{"formula": "BaTe3", "sg": "P-42_1m", "xc": "DFT (PBEsol)", "volume [Å3/atom]": 33.0}
{"formula": "GaAl3N4", "sg": "C2/m", "case": "at 4 GPa", "xc": "DFT (r2SCAN)", "volume [Å3/atom]": 8.4}
{"formula": "LiCaZnF6", "sg": "P312", "xc": "mBEEF", "volume [Å3/atom]": 12.5}
{"formula": "Cd2AlAsN4", "sg": "Pmn21", "xc": "DFT (PBEsol)", "volume [Å3/atom]": 12.8}
{"formula": "NbNi", "sg": "Pmma", "xc": "hybrid DFT (HSE06)", "volume [Å3/atom]": 13.9}
{"formula": "LuNi2Si2", "sg": "I4/mmm", "case": "-2% [100] uniaxial strain", "xc": "hybrid DFT (HSE06)", "volume [Å3/atom]": 14.2}
{"formula": "NiAs-type PtSn", "sg": "P63/mmc", "case": "-0.75% biaxial strain in the (0001) plane", "xc": "DFT (PBEsol)", "volume [Å3/atom]": 19.8, "measured": "unstrained PtSn (P63/mmc): volume 19.78 Å³/atom (diffraction)"}
{"formula": "BiSbSTe2", "sg": "Cm", "case": "-1% [010] uniaxial strain", "xc": "PET-OMAD-S+D3(BJ) (machine-learned potential)", "volume [Å3/atom]": 27.9}
{"formula": "ordered Cu3In0.5Ga0.5", "sg": "P-6m2", "xc": "DFT (r2SCAN)", "volume [Å3/atom]": 13.0}
{"formula": "ordered PbSi0.5Ge1.5", "sg": "Cm", "case": "under 2 GPa", "xc": "DFT (PBEsol)", "volume [Å3/atom]": 26.6}
{"formula": "ScAg2Si2", "sg": "I4/mmm", "xc": "hybrid DFT (HSE06)", "volume [Å3/atom]": 17.5}
{"formula": "La4PAsSb2", "sg": "P2/m", "xc": "DFT (r2SCAN)", "volume [Å3/atom]": 32.0}